RPBE gives the Cd1 F1 Sb1 Sr1(100) surface [P4/nmm, no. 129] (6.6 Å film) a surface energy σ of 0.53 J m⁻².

r2SCAN predicts that the Al1 Ga1 O3(010) surface [Cc, no. 9] (8.4 Å film) has an EA of 3.67 eV.

PBE+D3(BJ) gives ordered BiBr1.5I1.5 [Cm, no. 8] a lattice parameter a of 7.313 Å, a unit-cell edge length b of 12.73 Å, a unit-cell parameter c of 6.771 Å, a crystal density of 5.473 g/cm³, a mean nearest-neighbour (NN) spacing of 2.961 Å and a conventional unit cell angle β of 91.93 °.

PET-OMAD-S (machine-learned potential) gives Al4 Cu1 Rh1 [I422, no. 97] a C44 of 23.57 GPa and a ν (Hill average) of 0.428.

PBEsol predicts that S substituting for N (site 2 of 2) in Ti8CN3 [Cmmm] (1 in 6) has a mean density of states in a window of roughly ±0.4 eV centred on E_F of 0.545 states/eV per atom.

PBEsol predicts that Co1 P1 W1 [Pnma, no. 62] has a heat of formation of -0.56 eV per atom.

r2SCAN+SOC gives C1 Ge2 Si1 [Pmn21, no. 31] a calculated energy band gap of 0.00 eV.

LDA gives the ordered In0.5Al0.5As0.5Sb0.5(11-20) surface [P3m1, no. 156] (6.4 Å film) an EA of 4.79 eV.

r2SCAN gives a neutral vacancy on the Sn sublattice (V_Sn) in ordered Sn0.25Si0.25Ge0.5 [R3m, no. 160] (28-atom cell) a mean density of states in a window of roughly ±0.4 eV centred on E_F of 0.232 states/eV per atom.

LDA predicts that Ag substituting for Cd in CdAl2SO3 [R-3m] (1 in 4) (remark: doubtful) has a total spin magnetic moment of the cell of 0.059 μ_B and a maximum local spin moment of 0.014 μ_B.

r2SCAN predicts that the ordered SnSe0.5Te0.5(11-20) surface [R-3m, no. 166] (4.3 Å film) has a calculated smallest direct gap of 1.457 eV.

PBEsol predicts that the ordered Sn0.5Ge0.5Se0.5Te0.5(11-20) surface [R3m, no. 160] (6.3 Å film) has a surface energy σ of 0.44 J m⁻².

PET-OMat-S (machine-learned potential) predicts that In1 Sb1 has an atomic volume of 36.5 Å³ per atom. Measurements on it find a volume of 34.12 Å³/atom (diffraction).

PBE predicts that a two-dimensional (2D) nanosheet of Ga3 S1 Se2 has a maximum phonon frequency at Γ (simulation cell) of 323.6 1/cm.

PBE gives a two-dimensional (2D) nanosheet of Al1 H1 O1 S1 an EA of 2.11 eV.

PBEsol gives a (100)-cut slab of O2 Zr1 (about 9 Å thick) a lattice parameter a of 3.587 Å, a unit-cell edge length b of 5.176 Å, a mean nearest-neighbour (NN) spacing of 2.056 Å and a thickness t measured between outermost atomic centres of 7.307 Å.

PBEsol predicts that a neutral Cu-on-Al antisite (Cu_Al) in Al1 Cu6 Ti1 [Pmm2, no. 25] (32-atom cell, from the pure elements) has a defect formation enthalpy ΔH_f of 0.96 eV.

PBEsol predicts that the Hg1 O4 S1(100) surface [Pmn21, no. 31] (6.6 Å film) has a surface energy σ of 0.30 J m⁻².

PET-OMat-S (machine-learned potential) predicts that Sr4Sn2BiSbP4 [I4mm] has a heat of formation of -0.71 eV per atom.

PBEsol predicts that Cd3 S1 Se3 Te2 Zn3 [Cm, no. 8] has an atomic volume of 26.2 Å³ per atom.

PBEsol gives N on the O site (N_O) (next to 1 W) in tetragonal WO3 [P4/ncc, no. 130] (8.33% N) a total spin magnetic moment of the cell of 1 μ_B and a maximum local spin moment of 0.399 μ_B.

PBE gives Sn4S5Te3 [Cm] (remark: doubtful: it includes the strain energy of another functional's geometry) a heat of formation of -0.18 eV per atom.

PBEsol gives a neutral O interstitial (O_i) in Ba1 O9 Sr2 Ti3 [P4/mmm, no. 123] (30-atom cell, from the pure elements) (remark: doubtful: the cell's symmetry or starting geometry may have kept it from a lower structure) a defect formation enthalpy ΔH_f of 4.40 eV.

PBEsol predicts that Al2 In1 O6 Sc1 [R3, no. 146] (remark: doubtful: it includes the strain energy of another functional's geometry) has a ΔH_mix relative to ScAlO3 (R3c) and InAlO3 (R3c) of 4.789 meV per atom.